Computed values

With HSE06, we obtain for Ag2GeLaSb in P4/nmm, tetragonal a calculated VBM–CBM gap of 0.0 eV.
Calculations on Al2B3In3P8 in P222, orthorhombic (-1% biaxial strain in the (010) plane) with M08-HX yield a calculated VBM–CBM gap of 3.0 eV.
With r2SCANh, we obtain for La2S2Te in P-3m1, trigonal a calculated VBM–CBM gap of 2.7 eV.
With r²SCAN, we obtain for CoNi7Si2 in I4/mmm, tetragonal (remark: not the ground state) a calculated VBM–CBM gap of 0.0 eV.
Calculations on HgMoZr2 in P4/mmm, tetragonal with revTPSS yield a calculated VBM–CBM gap of 0.0 eV.
Calculations on Ba2Cu3In9Sr in Fmm2, orthorhombic (on the lattice of Ba2SrAu3In9) with HSE06 yield a calculated VBM–CBM gap of 0.0 eV.
With SCAN0, we obtain for Ag2GeTe3 in Cmc21, orthorhombic (-3% biaxial strain in the (100) plane) a calculated VBM–CBM gap of 1.5 eV. When unstrained Ag2GeTe3 (phase not stated) is measured, the band gap is 0.25 eV (electrical).
Calculations on Pb7S3SeTe3 in R3m, rhombohedral (-4.5% biaxial strain in the (10-10) plane) with HSE06 yield a calculated VBM–CBM gap of 0.3 eV.
Calculations on Cu2Sb-type manganese aluminum germanide (-2.25% biaxial strain in the (001) plane) with PBEsol+SOC yield a calculated VBM–CBM gap of 0.0 eV. In experiments on unstrained MnAlGe (P4/nmm), the band gap is 0 eV (metallic, no gap).
With PBEsol+DMFT, we obtain for Ca2NbO6Ru in C2/m, monoclinic a calculated VBM–CBM gap of 0.0 eV.
Calculations on CdI2-type tin(IV) selenide (+1.5% biaxial strain in the (10-10) plane) with r2SCAN+rVV10 yield a calculated VBM–CBM gap of 0.8 eV. Experiment gives unstrained SnSe2 (1T layered hexagonal (trigonal), P-3m1) a band gap of 1.21 eV (77.6 K, scanning tunneling spectroscopy).
Calculations on ordered CuIn0.5Al0.5O2 in P2/m, monoclinic (-0.5% biaxial strain in the (100) plane) with HSE06 yield a calculated VBM–CBM gap of 2.1 eV.
Calculations on Ag2AsInTe4 in I-4, tetragonal with PBEsol yield a calculated VBM–CBM gap of 0.4 eV.
Calculations on AlCuHg2Te4 in Pmn21, orthorhombic (-2% uniaxial strain along [100]) with evGW@r2SCAN yield a calculated VBM–CBM gap of 0.6 eV.
Calculations on C40 molybdenum disilicide (-0.8% biaxial strain in the (10-10) plane) with rSCAN (remark: doubtful: the gap is so narrow that the bands may be crossed or inverted) yield a calculated VBM–CBM gap of 0.1 eV.
With HSE06+D3(BJ), we obtain for AsGeSe in Pnna, orthorhombic (+4.5% uniaxial strain along [100]) a calculated VBM–CBM gap of 2.1 eV.